Simulation summary

At the PBE+D3(BJ) level, zinc-blende InP (space group F4̄3m, cubic) (+2% [111] uniaxial strain, lateral dimensions fixed) shows a calculated energy band gap of 0.39 eV. Experiment gives unstrained InP (cubic, F-43m) a band gap of 1.34 eV (293 K).

According to HSE06@PBE, SbSBr (space group Pnma, orthorhombic) (with the lattice vectors of SbSI) has a calculated energy band gap of 2.39 eV. Experiment gives unstrained SbSBr (Pnma) a band gap of 2.2 eV.

According to revPBE, SrAlS₂F (space group P4/mmm, tetragonal) (remark: doubtful: the gap is so narrow that the bands may be crossed or inverted) has a calculated energy band gap of 0.07 eV.

At the HSE06@PBE level, ordered Si₀.₅Ge₀.₅ (space group Imm2, orthorhombic) shows a calculated energy band gap of 1.09 eV. In the lab, Si0.5Ge0.5 (alloy, amorphous) shows an optical gap of 1.45 eV (film, hydrogenated a-Si,Ge:H, about 50 at.% Ge, glow discharge, Tauc plot).

According to DFT (PBE), a sheet of In3Al2GaSe6 (+1.5% uniaxial strain along a shortest lattice vector) has a calculated energy band gap of 1.54 eV.

At the DFT (PBE) level, ReO3-type WO₃ shows a calculated energy band gap of 0.47 eV. As measured, WO3 (monoclinic, P21/c) has a band gap of 2.8 eV.

According to DFT (LDA), CuGaCl₄ (space group P2/m, monoclinic) (with the lattice vectors of CuAlCl₄) has a calculated energy band gap of 0.58 eV.

According to DFT (PBEsol), Li₂La (space group Fd3̄m, cubic) has a calculated energy band gap of 0.00 eV.

According to GW (G₀W₀@PBE), ordered W₀.₅Mo₀.₅Te₂ (space group P6̄m2, hexagonal) (pressure: 6 GPa) has a calculated energy band gap of 0.67 eV.

According to HSE06@PBE, GeBiSb₃Te₇ (space group P3m1, trigonal) (+1% (0001) biaxial strain) (remark: doubtful: the step to a band edge, which was taken from another method's bands, may not hold here) has a calculated energy band gap of 0.30 eV.

At the DFT (r2SCAN) level, CaHfNi₂C₂ (space group P4̄m2, tetragonal) (-2% (001) biaxial strain) shows a calculated energy band gap of 0.00 eV.

According to PW91, MoB₂ (space group P6₃/mmc, hexagonal) (pressure: 4 GPa) has a calculated energy band gap of 0.00 eV. Experimentally, MoB2 (hexagonal, P6/mmm) at ambient pressure has a band gap of 0 eV (metallic, no gap).

At the revPBE level, TaRuS4 (space group P21/c) shows a calculated energy band gap of 0.00 eV.

According to PBE+D3(BJ), TaSTe (space group R3m) (on the lattice of MoSTe) has a calculated energy band gap of 0.00 eV.

At the DFT (PBEsol) level, Nb₃ZrCN₃ (space group Pm, monoclinic) (-2.4% (001) biaxial strain) shows a calculated energy band gap of 0.00 eV.

According to HSE06@PBE, Al₃Sb₂As (space group I4̄m2, tetragonal) has a calculated energy band gap of 1.53 eV.

According to HSE06@PBE, CdInAlO₄ (space group Imma, orthorhombic) has a calculated energy band gap of 2.87 eV.

At the HSE06@PBE level, Li₆TeO₆ (space group R3̄, rhombohedral) shows a calculated energy band gap of 4.92 eV.

According to DFT (LDA), ordered In₀.₅Ga₀.₅P₀.₇₅Sb₀.₂₅ (space group Amm2, orthorhombic) ([001]–[010] shear strain: +3%) has a calculated energy band gap of 0.00 eV.

According to hybrid DFT (HSE06), Sc₂H₃P₃O₉ (space group P6₃/m, hexagonal) (-0.75% (0001) biaxial strain) has a calculated energy band gap of 6.69 eV.

At the PBE+D3(BJ) level, NbWS₄ (space group P6̄m2, hexagonal) (+0.5% (0001) biaxial strain) shows a calculated energy band gap of 0.00 eV.

According to DFT (PBEsol), BaSrPb2O6 (space group Pmma) (Pmma order with 33% unlike pairs) has a calculated energy band gap of 0.37 eV.

At the DFT (r2SCAN) level, AsTaO2Se2 (space group Cmmm) shows a calculated energy band gap of 0.00 eV.

According to DFT (PBE), ScTaO₄ (space group P4̄m2, tetragonal) has a calculated energy band gap of 2.57 eV.